PBE0@PBE run on AlGa₂In₃N₆ (No. 8) finished: calculated VBM–CBM gap = 2.40 eV
PBE+D3(BJ) run on CaSrPI (No. 25), at 4.5 GPa finished: mean atomic volume = 35.7 Å3/atom
MACE-MPA-0 (machine-learned potential) run on MnTiBa₂O₆ (No. 123) (remark: not the ground state) finished: K_0 = 141 GPa
PBE+U run on pyrochlore gadolinium hafnate finished: a = 10.60 Å [experiment: a = 10.49 Å (ordered cubic pyrochlore, powder)]
DFT (LDA) run on chalcopyrite silver aluminum ditelluride, under uniaxial strain of +3% in the [100] direction, other dimensions fixed (remark: without LO-TO splitting) finished: maximum zone-center phonon frequency (no LO-TO splitting) = 304 1/cm
DFT-r2SCAN run on TaNbW2Al12 (Pmmm) finished: calculated VBM–CBM gap = 0.00 eV
PET-OMat-S (machine-learned potential) run on Hg4Zn4S7Se (P3m1), -1.5% uniaxial strain along [0001] finished: wavenumber of the lowest-lying optical phonon at the Brillouin zone centre (negative if imaginary) = 19.36 1/cm
PW91 run on platinic oxide, sheet, biaxial in-plane strain ε = +0.8% finished: E_strained − E_unstrained = 1.956 meV/atom, average in-plane stress σ_2D (+ tensile, − compressive) = 1.329 N/m